According to rev-vdW-DF2, ordered GeS0.25Se0.625Te0.125 in Pm, no. 6 (+2% axial strain in the [100] direction) has a calculated direct band gap of 0.767 eV.
According to LDA, BrNNa2 in P-6m2, no. 187 has an atomic volume of 19 Å3/atom.
At the WC level, sodium manganese(III) oxide in P-1, no. 2 shows a net magnetization of 0.0 μ_B/atom.
At the HSE06 level, ordered Si0.5Ge0.5O2 in P2_1, no. 4 ((001)-plane biaxial strain: -1.5%) shows a calculated direct band gap of 6.234 eV.
At the PBE level, CaF6Pd in R-3, no. 148 ((0001)-plane biaxial strain: -3%) shows a calculated direct band gap of 2.244 eV.
According to PBE, LaLuO3 in P3m1 (+1.5% biaxial strain in the (0001) plane, other dimensions held) has a ΔE vs. the undeformed cell of 6.362 meV atom⁻¹ and an average in-plane normal stress (+ tensile, − compressive) of 4.789 GPa.
According to PET-OMAD-S (machine-learned potential), L12 Cu3Pd has an atomic volume of 12 Å3/atom. In the lab, it shows a volume of 12.56 Å³/atom (diffraction).
According to PET-OMat-S (machine-learned potential), Ge2NbSi2Ti3 in Pmmm, no. 47 (+0.75% axial strain in the [010] direction) has an atomic volume of 16 Å3/atom.
At the PBE level, chalcopyrite ZnSiAs2 in I-42d (-2% biaxial strain in the (100) plane) shows a CBM effective mass of 0.35 m₀.
According to PBEsol, Ag2Al5Mn3 in P4/mmm, no. 123 has an atomic volume of 14 Å3/atom.
According to PBE, alpha-chromium metal has an atomic volume of 12 Å3/atom. In experiments on Cr (Im-3m), the volume is 11.99 Å³/atom (diffraction).
At the PBEsol level, Be4CdSSe4 in Imm2, no. 44 shows an atomic volume of 18 Å3/atom.
According to AM05, nickel diphosphide in Pnnm, no. 58 (remark: doubtful: it includes the strain energy of another functional's geometry) has a heat of formation of -0.5 eV per atom. As measured, NiP2 (C2/c) has a formation enthalpy of -129.3 kJ/mol (298 K, relative to white phosphorus).
According to r2SCAN, TiTe in F-43m has a net magnetization of 1.0 μ_B/atom.
According to PBE, yttrium monoaluminate in R-3c, no. 167 ((0001)-plane biaxial strain: +1.5%) has a ΔE vs. the undeformed cell of 6.394 meV atom⁻¹ and an average in-plane normal stress (+ tensile, − compressive) of 6.762 GPa.
At the Stillinger-Weber (force field) level, cadmium(II) telluride (+0.8% axial strain in the [001] direction) shows a ΔE vs. the undeformed cell of 0.222 meV atom⁻¹ and a stress along the uniaxial loading direction (positive for tension) of 0.259 GPa.
According to PBE, ordered AlP0.75As0.25 in Cm, no. 8 ((001) plane strained biaxially by +3.6%, remaining dimensions unchanged) has a lowest zone-center optical phonon frequency (negative if imaginary) of 99.99 1/cm, a mean electronic dielectric constant ε∞ of 8.768 and a long-wavelength refractive index n∞ averaged over polarisation directions of 2.961.
According to PBE, ordered CdTe0.25S0.75 in P-43m, no. 215 (+1.6% axial strain in the [111] direction) has a CBM effective mass of 0.10 m₀.
At the PBE level, a sheet of BiSbSTe2 (+0.5% biaxial strain in its plane) shows a ΔE vs. the undeformed cell of 0.252 meV atom⁻¹ and an average in-plane stress (tensile positive) of 0.383 N/m.
According to r2SCAN, Hf4PtMg in C2/m has a heat of formation of -0.4 eV per atom.
According to PBEsol, Co3Fe2Pt3 in P-4m2, no. 115 (shear strain of +3% between the [001] and [100] directions) has a density of states within about 0.2 eV of the Fermi energy of 0.843 states/eV per atom, a spin polarisation in the vicinity of the Fermi level of -43.28 %, a max. atomic spin moment ms of 2.953 Bohr magnetons, a ΔE vs. the undeformed cell of 5.029 meV atom⁻¹ and a shear stress of 4.218 GPa.
At the r2SCAN level, ordered NiGe0.5Si0.5 in Pmc2_1, no. 26 (+3% axial strain in the [100] direction) shows a density of states within about 0.2 eV of the Fermi energy of 0.256 states/eV per atom, a ΔE vs. the undeformed cell of 3.563 meV atom⁻¹ and a stress along the uniaxial loading direction (positive for tension) of 3.121 GPa.
At the r2SCAN level, a freestanding sheet of InSbSeTe2 (both in-plane lattice constants changed by +6%) shows a calculated energy band gap of 0.5 eV.
At the r2SCAN level, AsGaIn2P2 in Imm2, no. 44 (remark: without LO-TO splitting) shows a highest Γ-point phonon frequency of 355 1/cm.